DFT results

## antifluorite dilithium oxide, (110) slab, 4.9 Å film
SCAN results
remark: doubtful: it includes the strain energy of another functional's geometry
surface energy: 1.1 J/m2

## Hf2Zn2Ga (Cmmm), (110) slab, 4.0 Å film
r²SCAN+SOC results
work function: 4.2 eV

## BaPt2Al2 (P4/nmm), neutral antisite Al on the Pt sublattice (5-fold site), 30-atom cell, from the pure elements
HSE06 results
remark: doubtful: it includes the strain energy of another functional's geometry
formation energy: 2.1 eV

## HfPd3Te7Se (P3m1), P substituting for Te (site 2 of 7), 1 in 21
r2SCAN results
remark: doubtful: it includes the strain energy of another functional's geometry
substitution energy: 0.8 eV

## CaBiS2Cl (C2/m), Sb substitutional on Bi, 1 in 6
TM results
remark: doubtful: it includes the strain energy of another functional's geometry
substitution energy: 0.3 eV

## Ta2Ir2AlSb (Fdd2), neutral antisite Ta on the Al sublattice, 24-atom cell
TPSS results
theoretical gap between filled and empty levels: 0.000 eV

## FeCoAl2 (I4_1/amd), Ni substitutional on Fe, 25% Ni
r2SCAN results
remark: doubtful: the cells may be in different spin or electronic states, so their differences needn't come from the stated change
density of states within about 0.4 eV of the Fermi level: 0.499 states/eV per atom
spin polarisation near the Fermi level: -1.05 %
net spin moment of the cell: 0.438 μB
largest spin moment on one atom: 0.561 μB

## SrCuP (P-6m2), (11-20) surface, 18.2 Å film
PBEsol results
work function: 3.1 eV

## InGa2P3 (C2), (100) slab, 11.8 Å film
HISS+SOC results
electron affinity: 3.8 eV

## PbMn2I6 (C2/m)
rVV10 results
volume: 37 Å³/atom

## Ni3CuAl2 (P4/mmm), (110) slab, 6.1 Å film
r²SCAN+rVV10 results
surface energy: 2.0 J/m2

## Ir6NiGa5 (Immm), (001) slab, 12.7 Å film
PET-OMat-S (machine-learned potential) results
surface energy: 1.3 J/m2

## Mn2Ge (I4/mmm), (001) slab, 12.3 Å film
PBEsol+SOC results
work function: 4.3 eV

## ZrSnS2Se2 (Cm), Bi substitutional on Sn (5-fold site), 1 in 4
PET-OMat-S (machine-learned potential) results
substitution energy: 0.5 eV

## Nb5Se4 (I4/m), (110) surface, 20.9 Å film
HSE03 results
theoretical band gap: 0.0 eV
lab value: bulk Nb5Se4 (I4/m): band gap = 0 eV (a metal, no gap)

## Ba2NiF6 (P-3m1)
LDA+U results
largest spin moment on one atom: 1.725 μB
lab value: Ba2NiF6 (tetragonal, I4/mmm): ordered moment = 1.9 μB (for Ni, 4.2 K)

## Hf2ZrSnSe8 (P3m1), In substituting for Sn, 1 in 4
r²SCAN+rVV10 results
largest spin moment on one atom: 0.118 μB

## Si3As4 (P-43m), neutral Si interstitial, 56-atom cell
r2SCAN results
largest shift of a host atom: 1.918 Å

## BaAg2SiSe2Te2 (C2), neutral vacancy on the Ba sublattice, 32-atom cell
HSE06 results
theoretical widest gap near the Fermi level: 1.254 eV
theoretical gap between filled and empty levels: 0.000 eV

## Al3NP2 (P6_3mc), neutral antisite Al on the P sublattice (site 1 of 2), 48-atom cell, from the pure elements
PBEsol results
remark: doubtful
formation energy: 3.6 eV

## Ta2NbIn2Se6 (R32)
r²SCAN-L results
density of states within about 0.4 eV of the Fermi level: 0.348 states/eV per atom

## Zr2TaGe6 (C222), (001) slab, 6.9 Å film
r²SCAN+rVV10 results
density of states within about 0.2 eV of the Fermi level: 0.650 states/eV per atom

## Ir7In (Fm-3m), neutral Ir vacancy (next to 12 Ir), 32-atom cell
r2SCAN results
mean outward shift of the defect site's first shell of neighbours: 0.010 Å
largest shift of a host atom: 0.010 Å

## MgSc2B6 (P6/mmm), (10-10) slab, 4.7 Å film
mBEEF results
work function: 4.3 eV